orthorhombic zirconium disilicide [Fddd, No. 70] | DFT-PBEsol | lattice constant a: 5.063 Å | lattice constant b: 8.588 Å | lattice constant c: 8.946 Å | density: 5.034 g/cm³ | mean distance to the nearest neighbour: 2.647 Å | shortest distance between two atoms: 2.622 Å; vs measured: ZrSi2 (orthorhombic, Cmcm): density = 4.88 g/cm³ (theoretical density)
trigonal tantalum molybdenum nitride TaMoN2 [P3m1, No. 156], C_N defect (site 4 of 4), 6.25% C | DFT-PBE | lattice constant a: 2.907 Å | lattice constant c: 11.55 Å | mean distance from the doped site to its 6 nearest neighbours: 2.184 Å | change in volume per atom: 0.355 %
cubic lithium iodide [Fm-3m, No. 225] | DFT-r2SCAN | lattice constant a: 6.001 Å; vs measured: a = 6 Å (rock salt, X-ray diffraction)
tetragonal intermetallic RuIn3 [P4_2/mnm, No. 136] | DFT-r2SCAN | lattice constant a: 7.030 Å | lattice constant c: 7.307 Å | density: 8.195 g/cm³ | mean distance to the nearest neighbour: 2.672 Å | shortest distance between two atoms: 2.655 Å; vs measured: a = 7.003, c = 7.247 Å (diffraction)
orthorhombic vanadium tungsten niobium sulfide VW2NbS8 [Pmm2, No. 25] | PBE+D3(BJ) | lattice constant a: 3.189 Å | lattice constant b: 11.87 Å | lattice constant c: 5.533 Å
trigonal ordered Cd0.5Zn0.5Te [P3m1, No. 156], Al_Zn defect, 1 in 9 | DFT-PBE | lattice constant a: 4.549 Å | lattice constant c: 7.431 Å | mean distance from the doped site to its 4 nearest neighbours: 2.732 Å | change in volume per atom: 1.224 %
orthorhombic ordered Zr0.5Ti0.5Sn [Pmn2_1, No. 31], Pb_Sn defect (10-fold site), 1 in 16 | DFT-r2SCAN | lattice constant a: 4.244 Å | lattice constant b: 7.280 Å | lattice constant c: 5.622 Å | mean distance from the doped site to its 10 nearest neighbours: 3.061 Å | change in volume per atom: 0.477 %
trigonal Sn3Hf2S7Se3 [P3m1, No. 156], P_S defect (site 3 of 7), 14.3% P | PBE+D3(BJ) | lattice constant a: 3.676 Å | lattice constant c: 29.07 Å | mean distance from the doped site to its 3 nearest neighbours: 2.612 Å | change in volume per atom: -1.495 %
tetragonal copper monoxide [P4_2/mmc, No. 131] | DFT-PBE | lattice constant a: 2.946 Å | lattice constant c: 5.159 Å | density: 5.900 g/cm³ | mean distance to the nearest neighbour: 1.958 Å | shortest distance between two atoms: 1.958 Å; vs measured: CuO (tenorite, C2/c): density = 6.51 g/cm³ (X-ray density)
layered TiLiO2 [R-3m, No. 166], Bi_Ti defect, 25% Bi | DFT-PBEsol | lattice constant a: 3.066 Å | lattice constant c: 14.86 Å | mean distance from the doped site to its 6 nearest neighbours: 2.282 Å | change in volume per atom: 13.86 %
ZrWS2 [Pmm2], Se substituting for S (next to 4 W and 2 Zr), 12.5% Se | DFT-PBE | lattice constant a: 3.342 Å | lattice constant b: 3.400 Å | lattice constant c: 5.763 Å | mean distance from the doped site to its 6 nearest neighbours: 2.681 Å | change in volume per atom: 1.976 %
RhCo3 [P-6m2] | DFT-PBEsol | lattice constant a: 2.553 Å | lattice constant c: 8.072 Å
rhombohedral nickel monoxide [R-3m, No. 166], Cu_Ni defect, 1 in 14 | DFT-PBEsol | lattice constant a: 2.924 Å | lattice constant c: 7.105 Å | mean distance from the doped site to its 6 nearest neighbours: 2.124 Å | change in volume per atom: 0.310 %
orthorhombic gallium aluminum nitride Ga2AlN3 [Imm2, No. 44] | DFT-PBEsol | lattice constant a: 3.153 Å | lattice constant b: 9.456 Å | lattice constant c: 4.452 Å
Cu2ZnGeSe4 [I-4], Mn substituting for Cu (site 1 of 2), 25% Mn | DFT (LDA) | lattice constant a: 5.549 Å | lattice constant c: 11.01 Å | mean distance from the doped site to its 4 nearest neighbours: 2.392 Å | change in volume per atom: 2.434 %
Ge4Si3C [R3m], Al substituting for Si (site 1 of 3), 1 in 12 | DFT-PBEsol | lattice constant a: 3.739 Å | lattice constant c: 37.64 Å | mean distance from the doped site to its 4 nearest neighbours: 2.364 Å | change in volume per atom: 0.042 %
Mg6CdO7 [R-3m] | DFT-r2SCAN | lattice constant a: 3.017 Å | lattice constant c: 52.35 Å
tetragonal ordered InP0.5As0.5 [P-4m2, No. 115] | DFT-PBEsol | lattice constant a: 4.231 Å | lattice constant c: 5.970 Å
MgZn2O3 [Cm], Ga substituting for Zn (site 3 of 4), 25% Ga | DFT-PBEsol | lattice constant a: 11.86 Å | lattice constant b: 3.285 Å | lattice constant c: 7.716 Å | mean distance from the doped site to its 4 nearest neighbours: 1.941 Å | change in volume per atom: 2.248 %
YN, (001) film, about 12 Å thick | DFT (LDA) | lattice constant a: 3.401 Å | mean distance to the nearest neighbour: 2.329 Å | height between the outermost atoms: 9.506 Å
Cd3HgSeTe3 [R3m], Cl substituting for Se, 1 in 4 | DFT (LDA) | lattice constant a: 9.007 Å | lattice constant c: 10.99 Å | mean distance from the doped site to its 4 nearest neighbours: 2.898 Å | change in volume per atom: 1.455 %
In3AlAs4 [Pmm2] | DFT-PBE | lattice constant a: 4.282 Å | lattice constant b: 8.581 Å | lattice constant c: 6.053 Å
orthorhombic intermetallic Mg2Cd [Cmcm, No. 63] | DFT-PBE | lattice constant a: 3.248 Å | lattice constant b: 16.08 Å | lattice constant c: 5.015 Å
tetragonal lithium strontium nitride LiSrN [P4_2/mmc, No. 131] | DFT-PBE | lattice constant a: 3.925 Å | lattice constant c: 7.094 Å | density: 3.299 g/cm³ | mean distance to the nearest neighbour: 2.190 Å | mean distance from Sr to its 4 nearest neighbours: 2.645 Å; vs measured: a = 3.924, c = 7.085 Å
monoclinic indium aluminum arsenide In5AlAs6 [Cm, No. 8] | DFT-PBEsol | lattice constant a: 14.10 Å | lattice constant b: 4.254 Å | lattice constant c: 12.03 Å
ScGaO3 [R-3] | DFT-PBE | lattice constant a: 5.220 Å | lattice constant c: 14.01 Å | density: 4.902 g/cm³ | mean distance to the nearest neighbour: 1.991 Å | shortest distance between two atoms: 1.974 Å
platinum ditelluride, atomically thin sheet | DFT-r2SCAN | lattice constant a: 3.979 Å | height between the outermost atoms: 2.799 Å
monoclinic scandium yttrium aluminum nitride Sc2Y3AlN6 [P2/m, No. 10], O_N defect (next to 2 Sc and 4 Y), 1 in 12 | DFT-PBE | lattice constant a: 5.734 Å | lattice constant b: 3.278 Å | lattice constant c: 8.055 Å | mean distance from the doped site to its 6 nearest neighbours: 2.393 Å | change in volume per atom: -0.584 %
rhombohedral yttrium monoaluminate [R-3c, No. 167] | DFT-PBE | lattice constant a: 5.306 Å | lattice constant c: 12.76 Å | density: 5.250 g/cm³ | mean distance to the nearest neighbour: 1.976 Å | mean distance from Y to its 3 nearest neighbours: 2.245 Å; vs measured: YAlO3 (perovskite, Pnma): density = 5.37 g/cm³ (single crystal)
NbWC [P3m1] | DFT-PBEsol | lattice constant a: 3.079 Å | lattice constant c: 4.756 Å
rhombohedral sodium bismuth tetrafluoride [R-3m, No. 166] | DFT-PBE | lattice constant a: 4.119 Å | lattice constant c: 19.22 Å | density: 5.433 g/cm³ | mean distance to the nearest neighbour: 2.367 Å | shortest distance between two atoms: 2.249 Å
FeSi-type ruthenium monosilicide | DFT (LDA) | lattice constant a: 4.667 Å; vs measured: a = 4.703 Å (FeSi type)